BaNCSCl (P21/m) (-1.5% uniaxial strain along [010]) was studied in DFT-PBE, where its total (electronic + ionic) dielectric constant equals 8.0. MoSbI (P-6m2) was studied in rev-vdW-DF2, where its heat of formation equals 0.18 eV atom⁻¹. NbP (niobium phosphide) (I4₁md) was studied in PET-OMat-S (machine-learned potential) (remark: without LO-TO splitting), where its maximum zone-center phonon frequency (no LO-TO splitting) equals 367 1/cm. Measurements on it find a highest zone-centre phonon of 391 cm⁻¹ (single crystal, Raman at room temperature). BaCaTi2O6 (Pmm2) was studied in DFT-PBEsol, where its heat of formation equals -3.21 eV atom⁻¹. Within DFT-PBEsol, Ir₂Co₃Ni (C2/m) (uniaxial strain ε = -1.2% along [001]) is found to have an average DOS within approximately ±0.2 eV of the Fermi level of 1.325 states/eV per atom, a near-EF spin polarization of -13.42 %, a largest atomic spin magnetic moment of 1.515 μ_B, a total energy per atom referenced to zero strain of 2.001 meV per atom and a uniaxial stress σ (positive in tension) of -4.550 GPa. Within SevenNet-0 (machine-learned potential), B1 strontium telluride ((001)-plane biaxial strain: +3%) is found to have a volume of 39.8 Å³/atom. TiCrN2 (P-3m1) (+1% biaxial strain in the (0001) plane) was studied in DFT-PBEsol, where its average DOS within approximately ±0.4 eV of the Fermi level equals 0.594 states/eV per atom, its near-EF spin polarization equals 31.35 %, its largest atomic spin magnetic moment equals 2.341 μ_B, its total energy per atom referenced to zero strain equals 2.878 meV per atom and its average in-plane normal stress (+ tensile, − compressive) equals 5.416 GPa. ScGe₂SbTe₅ (P3m1) was studied in DFT (LDA) (remark: doubtful: it includes the strain energy of another functional's geometry), where its heat of formation equals -0.39 eV atom⁻¹. TiTaW₂Mo₄ (P4/mmm) was studied in DFT (r2SCAN), where its average DOS within approximately ±0.2 eV of the Fermi level equals 0.552 states/eV per atom. Within DFT-PBEsol, InGaBN₃ (P3m1) is found to have a calculated energy gap of 0.78 eV. BaSrTi₂O₆ (BST50) (Imm2) was studied in hybrid DFT (HSE06), where its calculated energy gap equals 3.47 eV. Experimentally, Ba0.5Sr0.5TiO3 (alloy, Pm-3m) has an optical gap of 3.05 eV (film, spin-coated at 5500 rpm on Si(100), annealed 850 C, reflectance Tauc plot). LiMg2Pt (Fm-3m) (+2% biaxial strain in the (111) plane) was studied in PET-OMAD-S (machine-learned potential), where its lowest zone-center optical phonon frequency (negative if imaginary) equals 136.6 1/cm. SnSiO₄ (P2₁) (under 1.5 GPa) was studied in DFT-PBE, where its calculated direct band gap equals 2.488 eV. Within DFT (r2SCAN), GaBP₂ (P-4m2) is found to have a lowest zone-center optical phonon frequency (negative if imaginary) of 180.0 1/cm. Within PBE+U, EuPt₄Tl₂In₂ (P6₃/mmc) is found to have an a of 4.690 Å and a lattice parameter c of 20.92 Å. In2NP (Pmn21) was studied in PBE+D3(BJ), where its volume equals 20.3 Å³/atom.